GGA-PBEsol predicts that monoclinic Zr2Ti3N5 (C2/m) has a calculated band gap of 0.0 eV.

PBE0@PBE predicts that rhombohedral silver bismuth sulfide (R-3m) has a calculated band gap of 1.8 eV. In the lab, AgBiS2 (cubic distorted rocksalt, Fm-3m) shows an optical gap of 0.9 eV (bulk).

HSE06@PBE predicts that a sheet of Sb2Te3 has a calculated band gap of 1.0 eV.

HSE06@PBE predicts that monoclinic CdZn3Se2Te2 (Pm) (P = 1 GPa) has a calculated band gap of 1.4 eV.

GGA-PBE predicts that rhombohedral La2CoNiSe6 (R-3) (+3% [1-100]/[0001] shear strain) has a calculated band gap of 0.0 eV.

GW (G0W0@PBE) predicts that LaYS3 (P3m1) has a calculated band gap of 3.1 eV. In experiments on LaYS3 (P21/m), the band gap is 2.0 eV (at an unstated temperature).

HSE06@PBE predicts that CdZnW2O8 (P2) (+3% uniaxial strain along [010], other dimensions held) has a calculated band gap of 4.7 eV.

PW91 predicts that LiPd2Zn (Fm-3m) (on the lattice of LiPd2Sn) has a calculated band gap of 0.0 eV.

HSE06@PBE gives orthorhombic CsYCdSe3 (Cmcm) (+2.4% [010]/[001] shear strain) a calculated band gap of 3.1 eV. In the lab, CsYCdSe3 (Cmcm) shows an optical gap of 2.54 eV (for light along the 11.1 Å axis, at an unstated temperature, by optical absorption, on a single crystal).

HSE gives BaSnCSe (R3m) (at 2 GPa) a calculated band gap of 0.0 eV.

HSE06@PBE predicts that Cs5LiSe3 (P-62m) (at 2 GPa) has a calculated band gap of 2.2 eV.

HSEsol gives hexagonal WSi2 (P6222) (+0.8% biaxial strain in the (0001) plane) a calculated band gap of 0.4 eV. In experiments on WSi2 (hexagonal, P6222), the band gap is 0.4 eV (film, thermal gap from intrinsic region above 800 K, metastable phase, sheet resistivity vs temperature).

HSE predicts that 1T-manganese ditelluride (P-3m1) has a calculated band gap of 0.0 eV.

PW91 gives trigonal Na5LiF6 (P-3m1) a calculated band gap of 6.2 eV.

HSE gives a 2D sheet of GeBiSbTe4 a calculated band gap of 0.6 eV.

HSE06@PBE gives wurtzite gallium nitride (P63mc) (under biaxial strain of +2.4% in the (10-10) plane) a calculated band gap of 2.5 eV. In the lab, unstrained GaN (2H, P63mc) shows a band gap of 3.4 eV.

HSE06@PBE predicts that orthorhombic GaAlAs2 (Pmn21) has a calculated band gap of 2.0 eV.

HSE06@PBE gives orthorhombic Ca3PSb (Pmm2) (under biaxial strain of -1.5% in the (010) plane) a calculated band gap of 0.8 eV.

GGA-PBEsol gives InGaAl2O6 (R32) (R32 order with 100% unlike pairs) a calculated band gap of 2.9 eV.

GGA-PBE predicts that orthorhombic BaYO3 (Imma) has a calculated band gap of 0.0 eV.

HSE gives trigonal GaBNP (P3m1) a calculated band gap of 1.3 eV.

rev-vdW-DF2 predicts that a sheet of Zr2TaNbS4Se4 (+0.75% biaxial strain in its plane) has a calculated band gap of 0.0 eV.

GGA-PBE predicts that hexagonal-diamond germanium (P63/mmc) (+2.4% [11-20]/[0001] shear strain) has a calculated band gap of 0.0 eV.

GGA-PBEsol gives monoclinic Au3Cd2 (C2/m) (-0.5% axial strain in the [010] direction) a calculated band gap of 0.0 eV.